DFT results

crystal	space group	theory	result	expt.
CaRh4In3	P4/mmm	r2SCAN	CIELAB lightness L* 77; redness (a*) 2; b* value 2; CIELAB chroma C* 3	-
MgMnIr4Ga2	P4/mmm	r2SCAN	density of states at the Fermi level with spin-orbit coupling 0.38 per eV per atom	-
Rb2NpF8	I4/mmm	r2SCAN+U	net magnetic moment μ 0.09 μB per atom	-
Sc4Cu2AgAl	R-3m	r2SCAN	number of 3p electrons per aluminum atom in filled states 2.8; E_F-referenced center of mass of the occupied Al 3p partial DOS -2.24 eV	-
Pb2(C2O4)Br2	C2/m	r2SCAN+rVV10	ΔE(VB1–VB2) 0.09 eV	-
RbHg2F8	C2/m	r2SCAN+rVV10	atomic volume 18.5 Å^3/atom	-
C2H6GaI3Se	P21/c	r2SCAN+rVV10	number of 4s electrons per gallium atom in filled states 1.1; occupied Ga 4s band center relative to the valence band maximum -6.69 eV; number of 4p electrons per gallium atom in filled states 1.8; number of 2p electrons per carbon atom in filled states 3.4; number of 1s electrons per hydrogen atom in filled states 0.6; occupied H 1s band center relative to the valence band maximum -5.30 eV	-
Sr6In2NF	Fm-3m	r2SCAN+rVV10	compression modulus 36 GPa	-
Y2AuSi	Amm2	r2SCAN	formation enthalpy -0.92 eV per atom	-
Hf4NiGe4	C2/m	r2SCAN	atomic volume 17.1 Å^3/atom	-
LaYB12	P4/mmm	r2SCAN	avg. Bader charge (La) 1.75 e; avg. Bader charge (Y) 1.94 e; avg. Bader charge (B) -0.31 e	-
CaPt2Ge2	P4/nmm	r2SCAN	reflectance at a wavelength of 450 nm 44 %; reflectance at a wavelength of 550 nm 63 %; reflectance at a wavelength of 633 nm 67 %; reflectance at a wavelength of 650 nm 68 %	-
K3BeCl5	I4/mcm	r2SCAN+rVV10 shifted to the HSE06 gap	direct optical absorption onset E_onset at 1 μm⁻¹ 6.92 eV; calculated absorption onset relative to the band gap 0.24 eV; direct optical absorption onset E_onset at 10 μm⁻¹ 7.94 eV; α at 589 nm (direct transitions only) 0.00 per μm; maximum theoretical PV efficiency for a 0.5-micrometer-thick absorber (direct absorption only) 0.0 %	-
Sc6HfZr3	P2_1/m	r2SCAN	total spin mag. moment incl. SO coupling 1.89 μB per formula unit	-
Ni9IrGa2	P4/mmm	r2SCAN	V_zz(Ga) 0.02 ×10²¹ V/m²	-
Cs3KCu2As2	Pm	r2SCAN+rVV10	electron effective mass m_e* along the b direction 0.32 m_e; m_e* (15° from a*) 0.48 m_e; electron effective mass at 15° from the c axis 0.57 m_e	-
Na2ZnMn2O6	C2/m	r2SCAN+U	net magnetic moment μ 0.55 μB per atom	-
Na3Fe3(PO4)4	C2/c	r2SCAN+U	atomic volume 12.8 Å^3/atom	volume 12.72 Å³/atom (diffraction)
Pd5Pt	C2/m	r2SCAN	elastic constant C44 56.0 GPa; elastic constant C55 53.1 GPa; elastic constant C66 67.8 GPa; elastic constant C15 21.7 GPa; elastic constant C25 -20.2 GPa; elastic constant C35 -2.0 GPa	-
Sb16Se21S3	P-1	HSE06	calculated minimum direct energy gap 1.53 eV	-
La2AsO2	I4/mmm	r2SCAN	closest La–O contact distance 2.36 Å; closest La–As contact distance 3.53 Å	-
MgCu5In7	Imm2	r2SCAN	formation enthalpy 0.01 eV per atom	-
WCrMn2Fe2Al2	P-4m2	r2SCAN	logarithmic volume derivative of the magnetic moment 1.15; bulk modulus 121 GPa	-
WNi9Si2	P4/mmm	r2SCAN	resistivity–mean free path product along the worst axis 39.8 ×10⁻¹⁶ Ω m²	-